Calculations on the K-In compound KIn4 (space group I4/mmm) with HSE yield an electronic DOS in a window of about ±0.2 eV centered on the Fermi energy of 0.275 states/eV per atom. With GGA-PBEsol, we obtain for the Ta-Al compound Ta7Al (space group Cmmm) an electrical resistivity at 300 K of 71.3 μΩ-cm. With GGA-PBEsol, we obtain for Ta2NbWC2 (tantalum niobium tungsten carbide) (space group P3m1) an electronic DOS in a window of about ±0.2 eV centered on the Fermi energy of 0.320 states/eV per atom, a Voigt–Reuss–Hill shear modulus of 148.5 GPa, a Hill Young's modulus EH of 377.8 GPa, an elastic modulus C11 of 498.8 GPa, an elastic modulus C12 of 162.4 GPa and an elastic modulus C13 of 164.3 GPa. With DFT-LDA, we obtain for MgSb2O6 (space group C2/m) a formation enthalpy of -1.61 eV atom⁻¹. Measurements on MgSb2O6 (P42/mnm) find a formation enthalpy of -1733 kJ/mol (at 298 K, from the Gibbs energy and entropy). Calculations on ScI3 (scandium iodide) (space group R-3) with HSE06+D3 yield a lowest ω_opt(Γ) (< 0 if imaginary) of 40.29 cm-1. Calculations on ordered Si0.5Ge0.375Sn0.125 (space group Cm) ((001) plane strained biaxially by -3%, remaining dimensions unchanged) with r²SCAN yield an electronic DOS in a window of about ±0.2 eV centered on the Fermi energy of 0.022 states/eV per atom, a total energy per atom referenced to zero strain of 22.09 meV/atom and a mean in-plane stress σ∥ (positive = tensile) of -5.329 GPa. With PET-OMAD-S (machine-learned potential), we obtain for HfV3C4 (hafnium vanadium carbide) (space group Pm-3m) an isotropic aggregate VP of 7.881 km/s, a shear sound speed (polycrystalline) of 4.543 km/s and a Debye temperature derived from elastic moduli of 704.3 K. With GGA-PBEsol, we obtain for LiRuF6 (lithium ruthenium fluoride) (space group P312) a Voigt–Reuss–Hill shear modulus of 15.70 GPa, a Hill Young's modulus EH of 39.47 GPa, an elastic modulus C11 of 46.71 GPa, an elastic modulus C12 of 15.43 GPa, an elastic modulus C13 of 14.80 GPa and an elastic modulus C33 of 61.76 GPa.